Crystal; Space group; Case; Theory; Remark; Calculated lowest direct bandgap [eV]; measured
HgP2; P43212; -; HSE06@PBE; -; 1.990; -
Ge2CO6; C2; on the lattice of Si2CO6; DFT (PBEsol); -; 3.992; -
ZnSiP2; I-42d; on the lattice of ZnGeP2; DFT (PBE); -; 1.577; unstrained ZnSiP2 (I-42d): smallest direct gap 2.96 eV (298 K)
Ge2SSe; P21/m; +3% shear strain between [100] and [010]; HSE06@PBE; doubtful: the step to a band edge, which was taken from another method's bands, may not hold here; 1.635; unstrained Ge2SSe (alloy, Pnma): smallest direct gap 1.38 eV (polarised absorption and photoreflectance)
spinel CdGa2O4; -; -; HSE06@PBE; -; 3.079; band gap 3.5 eV (powder, diffuse reflectance)
Lu2O2Se; P-3m1; -; DFT-LDA; -; 2.019; -
Al2PAs; P3m1; +1.5% biaxial strain in the (0001) plane; r2SCAN meta-GGA; -; 2.491; -
Mo2SSe2Te; P3m1; +0.5% biaxial strain in the (0001) plane; PBE0@PBE; -; 1.925; -
β-NaFeO2-type MgSiN2; -; -; HSE03; -; 5.703; MgSiN2 (Pna21): smallest direct gap 6.35 eV (film, optical transmittance)
Cs2PtC2; P-3m1; -; r2SCAN meta-GGA; -; 1.446; -
WMoSe4; -; two-dimensional (2D) nanosheet; HSEsol; -; 2.128; -
MgZnSe2; P3m1; -1.6% biaxial strain in the (0001) plane; HSE06@PBE; -; 2.696; -
Mg2SnGeO6; R3; +1% biaxial strain in the (0001) plane, other dimensions held; DFT (PBE); -; 2.933; -
BaHg2Si2Te7; Pc; -; HSE06@PBE; doubtful: the gap is so narrow that the bands may be crossed or inverted; 0.112; -
NaLiNb2O6; R3; -; GW (G₀W₀@PBE); -; 4.765; -
Mg2SSe; P-4m2; +1% uniaxial strain along [110]; GW (G₀W₀@PBE); -; 4.337; -
GeZnO2; Cmmm; -; HSE06 hybrid DFT; -; 1.770; -
rhombohedral BaTiO3; -; +1.2% biaxial strain in the (0001) plane; r2SCANh; -; 4.299; unstrained BaTiO3 (P4mm): smallest direct gap 3.05 eV (298 K, optical absorption)
6H-GeC; -; started as P63mc (form 1); HSE03; -; 4.091; -
Rb3TiF7; P4/mbm; -; HSE06 hybrid DFT; -; 4.971; -
YGaO3; R-3c; -; HSE06 hybrid DFT; -; 5.412; -
WMo3S8; P-6m2; -0.8% biaxial strain in the (0001) plane; HSE06@PBE; -; 2.192; -
CdZn2SeTe2; Cm; -2.4% biaxial strain in the (010) plane; PBE0@PBE; -; 2.312; -
CuPt-ordered Ga2PAs; -; +1.5% biaxial strain in the (0001) plane; GLLB-SC; -; 1.204; GaP0.5As0.5 (alloy, F-43m): smallest direct gap 2.04 eV (polycrystal, 1e+17 carriers per cm³, 300 K, electroreflectance)